Simulation summary

PBE+D3(BJ) predicts that WMoS₂Se₂ (P-6m2) ([1-100] axis strained uniaxially by -0.5%) has an atomic volume of 18.4 Å³ per atom.
MACE-MPA-0 (machine-learned potential) predicts that ReMn₃Zn₄ (P4/mmm) has an atomic volume of 13.9 Å³ per atom.
PBE+D3(BJ) gives In₃GaSe₃S (P3m1) ([11-20] axis strained uniaxially by +1.6%) an atomic volume of 27.4 Å³ per atom.
DFT-LDA gives InAlP₂ (P-4m2) ([001] axis strained uniaxially by +1.6%) an atomic volume of 22.3 Å³ per atom.
GGA-PBE gives CdZn₃Se₄ (P3m1) an atomic volume of 25.1 Å³ per atom.
GGA-PBEsol gives IrPtSi₂ (P2₁/m) ((100) biaxial strain, ε = -1.5%) an atomic volume of 14.2 Å³ per atom.
r2SCAN meta-GGA predicts that hafnium orthosilicate (Imm2) has an atomic volume of 23.4 Å³ per atom. Measurements on HfSiO4 (I41/amd) find a volume of 10.73 Å³/atom (diffraction).
MACE-MPA-0 (machine-learned potential) gives Ba₂ZrNbO₆ (P4/mmm) (P4mm starting geometry) an atomic volume of 14.9 Å³ per atom.
PET-MAD-S 1.6 (machine-learned potential) predicts that NaAuRe2O8 (I-4) has an atomic volume of 14.1 Å³ per atom.
GGA-PBEsol gives Mg₆CoNi₂ (P2) an atomic volume of 16.6 Å³ per atom.
MACE-MPA-0 (machine-learned potential) gives NiPt (P2) (-1.6% uniaxial strain along [001]) an atomic volume of 13.5 Å³ per atom.
PET-OMat-S (machine-learned potential) gives ZrTiAs₂ (P3m1) (P3m1 atomic arrangement with 23% mixed pairs) an atomic volume of 19.0 Å³ per atom.
r2SCAN meta-GGA gives Ba₃B₂As₄ (P2₁2₁2₁) (at 6 GPa) an atomic volume of 27.2 Å³ per atom.
GGA-PBEsol predicts that Hf2Ta3C5 (R-3m) (-0.5% uniaxial strain along [1-100]) has an atomic volume of 11.4 Å³ per atom.
GGA-PBEsol predicts that NASICON-type RbSn₂P₃O₁₂ ([0001] axis strained uniaxially by +1.6%) has an atomic volume of 13.6 Å³ per atom. Measurements on unstrained RbSn2P3O12 (R-3) find a volume of 13.39 Å³/atom (293 K, diffraction).
GGA-PBEsol predicts that LaY3N4 (Cmmm) (-1% biaxial strain in the (001) plane) has an atomic volume of 15.0 Å³ per atom.
DFT-LDA gives In₃Ga (Fm-3m) an atomic volume of 23.1 Å³ per atom.
GGA-PBEsol gives BaSrZrHfO6 (F-43m) an atomic volume of 14.2 Å³ per atom.
MACE-MPA-0+D3(BJ) (machine-learned potential) gives CaZn₃O₄ (Amm2) an atomic volume of 13.9 Å³ per atom.
GGA-PBEsol gives K₂Sn₂Se₅ (C2/c) an atomic volume of 29.8 Å³ per atom.
PET-OMat-S (machine-learned potential) gives PtCuAl (F-43m) an atomic volume of 15.9 Å³ per atom.
SevenNet-l3i5 (machine-learned potential) predicts that elpasolite Rb₂NaCrF₆ has an atomic volume of 15.8 Å³ per atom. As measured, it has a volume of 14.91 Å³/atom (diffraction).
GGA-PBE predicts that cubic perovskite SRO (at 2.5 GPa) has an atomic volume of 12.5 Å³ per atom. In experiments on SrRuO3 (Pnma) at ambient pressure, the volume is 12.08 Å³/atom (diffraction).
r2SCAN meta-GGA gives Ta5Ti2C6Si (R3m) an atomic volume of 11.7 Å³ per atom.
r2SCAN meta-GGA predicts that TaWMo₂P₄ (Pmm2) has an atomic volume of 14.8 Å³ per atom.
PET-OMat-S (machine-learned potential) gives Pb₂ZrSnO₆ (P4mm) ((100) biaxial strain, ε = -2.25%) an atomic volume of 14.2 Å³ per atom.
optB88-vdW gives calcium fluoride (Pnma) an atomic volume of 12.5 Å³ per atom. Experimentally, CaF2 (Fm-3m) has a volume of 13.58 Å³/atom (diffraction).
MACE-MPA-0+D3(BJ) (machine-learned potential) gives Mg₇SiN₆ (Ibam) ((001) biaxial strain, ε = +1.6%) an atomic volume of 11.3 Å³ per atom.
GGA-PBE gives TiPtSi₂ (Pmma) an atomic volume of 15.0 Å³ per atom.
PET-OMAD-S (machine-learned potential) predicts that Y₂ScGaN₄ (R-3m) has an atomic volume of 12.2 Å³ per atom.
MACE-MPA-0 (machine-learned potential) predicts that MgCdZn₄S₆ (R3m) ((11-20) biaxial strain, ε = -0.5%) has an atomic volume of 21.5 Å³ per atom.
PET-OMat-S (machine-learned potential) predicts that tetragonal lead titanium oxide ((001) biaxial strain, ε = +1%) (remark: doubtful: it relaxed to a cell whose proportions differ from the given one's by over 8%) has an atomic volume of 14.0 Å³ per atom. Experimentally, unstrained PbTiO3 (P4mm) has a volume of 12.63 Å³/atom (diffraction).